Simulation summary

Task: estimate the r2SCAN+rVV10 result for Ba5In4Sb6 (space group Pmmn, No. 59) (remark: without LO-TO splitting).
Answer: top zone-centre optical mode 184 1/cm

Q: What does the Bethe-Salpeter equation for an X-ray absorption spectrum (on r2SCAN's bands) give for TaOBr3 (space group P4_2/mnm, No. 136)?
A: The BSE absorption cross-section at the first O K-edge peak is 3.16 Mb.

Task: estimate the Boltzmann equation in PET-MAD, on a structure that the potential relaxed and DFT didn't result for LiBeP (space group P4/nmm, No. 129) (temperature: 300).
Answer: isotropic average of the lattice thermal conductivity κl at 300 K from MLP-based BTE calculations 7.08 W/m-K, BTE-calculated κ_latt in the direction of easiest heat flow at 300 K (ML interatomic potential) 8.41 W/m-K, MLIP-BTE phonon thermal conductivity at 300 K, minimised over all directions 4.43 W/m-K, κL,max/κL,min at 300 K (MLIP, BTE) 1.90, orientation-averaged phonon thermal conductivity at 300 K excluding phonon-isotope scattering (BTE with MLIP force constants) 7.16 W/m-K and avg. phonon linewidth/frequency (300 K, BTE, ML potential) 2.50 %

Task: estimate the r2SCAN+U with the gap of HSE06, with independent particles result for LuCu2O4 (space group I4_1/a, No. 88).
Answer: imaginary part of the film's refractive index at 193 nm 0.59 and real part of the film's complex refractive index at 193 nm 1.60

Task: estimate the r2SCAN result for Sr3La2O5 (space group I4/mmm, No. 139).
Answer: mean atomic volume 17 Å³ per atom

Q: What does r2SCAN+rVV10 give for AlTa4Se8 (space group F-43m, No. 216)?
A: The magnetic moment is 0.0 μB per atom.

Q: What does r2SCAN+U give for Ba2CuO3 (space group Cmcm)?
A: The mean atomic volume is 17 Å³ per atom.

Task: estimate the r2SCAN+rVV10 result for AgCuHgZnI6 (space group C2).
Answer: density ρ 5.70 g/cm³, formation energy ΔEcp relative to the most competing phases 7 meV atom⁻¹ and cohesive energy 2.23 eV per atom

Q: What does HSE06 give for Sr6La2Al4O15 (space group C2, No. 5)?
A: The formation energy per atom is -3.1 eV per atom.

Task: estimate the r2SCAN result for the (114) surface of Ta3Re (space group Immm).
Answer: surface energy per unit area 3.3 J/m²

Q: What does r2SCAN+rVV10 give for a (01-12)-oriented surface of Tl3SbS3 (space group R3m, No. 160)?
A: The surface energy per unit area is 0.3 J/m².

Task: estimate the r2SCAN result for Ta2B (space group I4/mcm, No. 140).
Answer: bulk modulus 261 GPa

Task: estimate the rev-vdW-DF2 result for Ta7Nb11Te24 (space group Pm, No. 6).
Answer: formation energy per atom -0.4 eV per atom

Q: What does r2SCAN give for Hf5N4 (space group I4/m, No. 87) (remark: the magnetic order is undecided)?
A: The maximum magnetic moment on an individual atom is 0.04 μ_B, the saturation magnetic polarisation Js is 0.03 T and the absolute DOS spin polarization at EF is 10 %.

Task: estimate the r2SCAN+rVV10 result for arsenopyrite-type FeAsSe.
Answer: G-modulus 111 GPa and E 263 GPa

Task: estimate the r2SCAN result for BeTi4O9 (space group C2/c, No. 15).
Answer: magnetic moment 0.0 μB per atom

Q: What does HSE06 give for Cu4Si5S8 (space group I-4, No. 82)?
A: The theoretical band gap Eg is 2.8 eV.

Q: What does r2SCAN give for NiPd3Si4 (space group P2_1/m, No. 11)?
A: The G-modulus is 70 GPa and the E is 184 GPa.

Task: estimate the Boltzmann equation in r2SCAN+rVV10 result for BaSe2 (space group C222_1, No. 20) (temperature: 300).
Answer: mean κ_lat at T = 300 K obtained by solving the phonon Boltzmann equation with r2SCAN force constants 1.45 W/m-K, κ_lat along the lowest-conductivity axis (T = 300 K, BTE, r²SCAN) 1.27 W/m-K, max/min LTC anisotropy at 300 K (DFT-r2SCAN + BTE) 1.30, average frequency-normalised phonon linewidth at 300 K (Boltzmann transport, r2SCAN) 2.81 % and coherence fraction κC/(κP + κC) at 300 K from r2SCAN BTE calculations 10.97 %

Task: estimate the r2SCAN result for MgHf5N6 (space group C2/m, No. 12).
Answer: phonon contribution to the resistivity at T = 300 K along the best-conducting axis 17.89 μΩ·cm

Q: What does phonons at Γ and the response to a field (r2SCAN+rVV10) give for TlBiS4 (space group P4/nbm, No. 125) (temperature: 900, bands: hse06, carriers: electrons, doping: 19)?
A: The static relative permittivity supplied to AMSET is 51.2 and the effective polar optical phonon energy ħω_po is 20 meV.

Q: What does r2SCAN give for Th5SnSi2 (space group I4/mcm)?
A: The magnetic moment is 0.0 μB per atom.

Q: What does r2SCAN+U give for MnFe3O5 (space group Cmcm)?
A: The G-modulus is 64 GPa and the E is 172 GPa.

Experiment gives MgTe (F-43m) a band gap of 3.5 eV (quoted in the Experimental column of Table 1).
Q: What does HSE06 give for zinc-blende MgTe?
A: The theoretical minimum vertical gap between the valence and conduction bands is 3.28 eV.